Simulation summary

Task: estimate the rigid-ion Morse (force field) result for rutile-type ZrO2.
Answer: volume per atom 12.8 Å³ per atom
In experiments on ZrO2 (P21/c), the volume is 11.70 Å³/atom (diffraction).